DFT results

Calculations on orthorhombic CuAuMg6Zn4 (Imm2, orthorhombic) with HSE06 yield a ΔH_f of -0.15 eV per atom.
Calculations on triclinic MnAl2S2Se2 (P1, triclinic) with PBEsol+SOC yield a net spin moment of 0.71 μB per atom.
Calculations on tetragonal Cu2ScAlS4 (I-42m, tetragonal) with PET-OMat-S (machine-learned potential) yield a ΔH_f of -0.99 eV per atom.
With PET-MAD-S 1.6+D3(BJ) (machine-learned potential), we obtain for rhombohedral ordered AlAs0.6Sb0.4 (R3m, rhombohedral) (remark: without LO-TO splitting) a maximum zone-center phonon frequency (no LO-TO splitting) of 377 1/cm.
With LDA, we obtain for triclinic HFeO2 (P1, triclinic) a maximum local spin moment of 3.878 Bohr magnetons. As measured, HFeO2 (Pnma) has an ordered moment of 3.64 μB (for Fe, at 65 K, by neutron diffraction, on a powder).
With GLLB-SC, we obtain for trigonal CaMg2AsBi (P3m1, trigonal) a theoretical smallest direct gap of 1.572 eV.
With HSE06, we obtain for tetragonal BaSn2S3 (I4/mmm, tetragonal) a theoretical energy gap of 0.79 eV.
With HSE06, we obtain for MnGaSn (I4mm) a density of states N(E) averaged over approximately E_F ± 0.4 eV of 0.389 states/eV per atom and a maximum local spin moment of 4.438 Bohr magnetons.
Calculations on trigonal In3Ga3As4Sb2 (P3m1, trigonal) with PBEsol yield an elastic stiffness coefficient c44 of 24.84 GPa, a ν (Hill average) of 0.277, a theoretical Vickers hardness (H_v, empirical model) of 4.318 GPa, a longitudinal sound speed in the polycrystalline material of 4.094 km/s, a polycrystalline shear wave velocity of 2.273 km/s and a Debye temperature from elastic constants of 250.0 K.
With r²SCAN, we obtain for orthorhombic Rb2Na2TiTe4 (C222, orthorhombic) a mean atomic volume of 41.5 A^3/atom.
Calculations on LuRuSn (P4/nmm) with HSE06 (remark: without LO-TO splitting) yield a maximum zone-center phonon frequency (no LO-TO splitting) of 227 1/cm.
With OFR2, we obtain for hexagonal ZrReSi (P-62m, hexagonal) a theoretical energy gap of 0.00 eV.
Calculations on Ti6AlIn2N3 (C2/m) with r²SCAN yield a mean atomic volume of 13.9 A^3/atom.
Calculations on monoclinic Cu2MnSnSSe3 (Cm, monoclinic) with LDA yield a net spin moment of 0.61 μB per atom.
With vdW-DF3-opt1, we obtain for orthorhombic V4C3 (Cmmm, orthorhombic) a mean atomic volume of 9.8 A^3/atom.
With r²SCAN+D3(BJ), we obtain for trigonal CaMgS2O8 (P-3m1, trigonal) (remark: doubtful: it includes the strain energy of another functional's geometry) a ΔH_f of -2.32 eV per atom.
Calculations on cubic Au2Si (Fm-3m, cubic) with LDA yield a density of states N(E) averaged over approximately E_F ± 0.2 eV of 0.368 states/eV per atom and a ⟨v_F⟩ of 11.36 10⁵ m/s.
With HSE06, we obtain for tetragonal AuAg4 (I4/m, tetragonal) a bulk elastic modulus of 98 GPa.
Calculations on rhombohedral HfSi5C6 (R3, rhombohedral) with r²SCAN yield a ΔH_f of -0.26 eV per atom.
With rev-vdW-DF2, we obtain for 2H-WSe2 (P63/mmc) (+4.5% shear strain between [1-100] and [11-20]) a strain energy E_s of 9.983 meV per atom and a σ_shear of 3.409 GPa.
Calculations on orthorhombic WTaRuNi (Pmmm, orthorhombic) (using the WMoRuNi cell parameters) with LDA yield a density of states N(E) averaged over approximately E_F ± 0.2 eV of 0.694 states/eV per atom, a ⟨v_F⟩ of 5.154 10⁵ m/s and a maximum local spin moment of 0.000 Bohr magnetons.
With GAM, we obtain for MnRe3Ga4Si4 (I4mm) (+3% uniaxial strain along [110]) a strain energy E_s of 10.56 meV per atom and a uniaxial tensile stress (negative in compression) of 9.056 GPa.
Calculations on Ga4N3As (P3m1) (-1.5% biaxial strain in the (10-10) plane) with r²SCAN yield a density of states N(E) averaged over approximately E_F ± 0.2 eV of 0.079 states/eV per atom and a mean in-plane stress (negative in compression) of -4.030 GPa.
With HSE06, we obtain for K2NiF4-type Cs2CdCl4 a lattice constant a of 5.334 Å, a c-axis lattice parameter of 17.02 Å, a theoretical density of 3.567 g/cm³ and an avg. NN distance r_NN of 2.877 Å. Experiment gives it a = 5.26, c = 16.88 Å (diffraction).